Calculated properties

r2SCAN run on spinel zinc thiochromite finished: bulk modulus K = 96 GPa; vs lab value: bulk modulus = 96 GPa (300 K, synchrotron powder XRD in a diamond anvil cell with helium)